- ScCo6Ge6 (space group P6/mmm): PBE unit cell dimension a 5.054 Å, unit-cell parameter c 7.770 Å [observed: a = 5.056, c = 7.799 Å (HfFe6Ge6 type)]
- orthorhombic Ge2PdPt (space group Pmn21, no. 31): PBE cell volume per atom 17.0 Å^3/atom
- W3TaS4Se4 (space group P3m1), +1.6% biaxial strain in the (0001) plane, other dimensions held: GFN1-xTB (tight binding) electronic DOS in a window of about ±0.4 eV centered on the Fermi energy 0.278 states/eV per atom, strain-induced change in total energy 5.806 meV atom⁻¹, average in-plane normal stress (+ tensile, − compressive) 3.175 GPa
- AlGe2TaO6 (space group Fm-3m), at 6 GPa: PBEsol cell volume per atom 10.9 Å^3/atom
- cubic gallium(III) antimonide (space group Pa-3, no. 205): LDA electronic DOS in a window of about ±0.4 eV centered on the Fermi energy 0.199 states/eV per atom
- orthorhombic sodium bismuth disulfide (space group Cccm, no. 66): MACE-MPA-0 (machine-learned potential) cell volume per atom 24.2 Å^3/atom
- plumbous bromide, nanosheet: HSE06@PBE electron affinity 4.07 eV
- monoclinic ordered GeSe0.25S0.25Te0.5 (space group P2/m, no. 10): MACE-MPA-0 (machine-learned potential) lowest optical-branch frequency at the BZ center (negative for an imaginary mode) -96.93 1/cm
- cubic C4SnTi3 (space group P-43m, no. 215): r2SCAN+SOC formation energy -0.06 eV atom⁻¹
- 6H-SiC (space group P63mc): GFN1-xTB (tight binding) energy relative to the P3m1 phase -2.83 meV atom⁻¹
- tetragonal O4SiW (space group P-421m, no. 113): PBE lowest optical-branch frequency at the BZ center (negative for an imaginary mode) -144.2 1/cm
- orthorhombic CdO3SnZn (space group Imm2, no. 44): PBEsol electronic DOS in a window of about ±0.2 eV centered on the Fermi energy 0.115 states/eV per atom
- monoclinic dicopper tin trisulfide (space group Cm, no. 8), uniaxial strain ε = -2% along [100]: LDA calculated energy gap 0.00 eV
- hexagonal BiIn7 (space group P-6m2, no. 187): TPSS electronic DOS in a window of about ±0.2 eV centered on the Fermi energy 0.525 states/eV per atom
- clinopyroxene calcium magnesium disilicate, (001) biaxial strain, ε = +1%: r²SCAN effective mass of electrons 0.45 m₀
- AlGa3O6 (space group R3): PBEsol harmonic mean of the directional hole effective masses 1.457 m₀
- α-SnCN2H5I3 (space group Amm2, no. 38): SevenNet-l3i5 (machine-learned potential) cell volume per atom 21.9 Å^3/atom [observed: volume = 21.13 Å³/atom (340 K, diffraction)]
- rhombohedral ordered NiGe0.25Si0.75 (space group R3, no. 146): LDA electronic DOS in a window of about ±0.2 eV centered on the Fermi energy 0.356 states/eV per atom
- Mg2GeSiO6 (space group R3): LDA effective mass of electrons 0.41 m₀
- TiCr3O6 (space group R3): vdW-DF-cx (remark: doubtful: it includes the strain energy of another functional's geometry) formation energy -2.38 eV atom⁻¹
- tetragonal FeO6Sr2Ta (space group P4/mmm, no. 123): PBE net magnetic moment μ 0.39 μ_B/atom
- trigonal Al3NiPt (space group P3m1, no. 156), (0001) biaxial strain, ε = +3%: PBE out-of-plane strain normal to (0001) -1.290 %
- tetragonal FeMnNiPd (space group P4mm, no. 99), +1.12% shear deformation between [100] and [001]: PBEsol average distance from each atom to its closest neighbor 2.513 Å, d_min(Ni–first shell) 2.462 Å, largest Ni–ligand distance in the first coordination shell 2.670 Å
- indium mononitride, uniaxial strain ε = -0.75% along [1-100]: LAK strain-induced change in total energy 0.489 meV atom⁻¹, stress along the uniaxial loading direction (positive for tension) -1.179 GPa